Calculated properties

Crystal & Symmetry & System & Method & E_form [eV atom⁻¹] & experiment \\
\hline
W3Mn20C6 & R-3m & - & r²SCAN & 0.09 & - \\
Cs3BAs2 & C2/c & - & r²SCAN & -0.54 & - \\
Bi2WO6 & Aea2 & - & r²SCAN & -1.84 & Bi2WO6 (Pca21): formation enthalpy = -1441 kJ/mol (oxide-melt solution calorimetry) \\
Cs6MgTe4 & P6_3mc & - & r2SCAN+rVV10 & -1.28 & - \\
Cu3Au-type Pt3Zn & - & - & r²SCAN & -0.36 & - \\
SrZr7SbO16 & P1 & - & r2SCAN0 & -3.48 & - \\
Nd2Cu3Ga5 & P-4m2 & - & r²SCAN & -0.54 & - \\
Zr2BeSi & P2_1/m & - & r²SCAN & -0.69 & - \\
Fe5Cr(PO4)6 & R3 & - & r2SCAN+U & -2.20 & - \\
CuZr4Se4S4 & F-43m & - & r²SCAN & -1.55 & - \\
LiCoAsO4 & Pnma & - & r2SCAN+rVV10 & -1.63 & - \\
FeNiCuGe2 & P3m1 & - & r²SCAN & -0.02 & - \\
Cs2SnAs2Se9 & P2_1 & - & r2SCAN+rVV10 & -0.54 & - \\
CaZn2P2 & P-3m1 & - & HSE & -0.81 & - \\
Ni24Cu12C & R-3 & no spin & r²SCAN & 0.07 & - \\
SiSe2 & I-42d & - & r2SCAN+rVV10 & -0.50 & SiSe2 (Ibam): formation enthalpy = -180 kJ/mol (298 K, thermochemical tables) \\